Simulation summary

When tetragonal bismuth tantalate (I-4m2) (at 5 GPa) is calculated with SevenNet-l3i5 (machine-learned potential), the volume is 15.7 Å³/atom. In the lab, BiTaO4 (Pnna) at ambient pressure shows a volume of 13.72 Å³/atom (diffraction).
We ran DFT (PBE) on NaCl-type cesium bromide and found that its volume is 50.6 Å³/atom.
When monoclinic Ag<sub>2</sub>FeGeO<sub>4</sub> (Pc) is calculated with PBE+U, the volume is 14.7 Å³/atom.
We ran PET-OMat-S (machine-learned potential) on monoclinic ordered Ge<sub>1.5</sub>Si<sub>1.5</sub>N<sub>4</sub> (Pm) (-1.5% isotropic strain within the (100) plane) and found that its volume is 11.4 Å³/atom.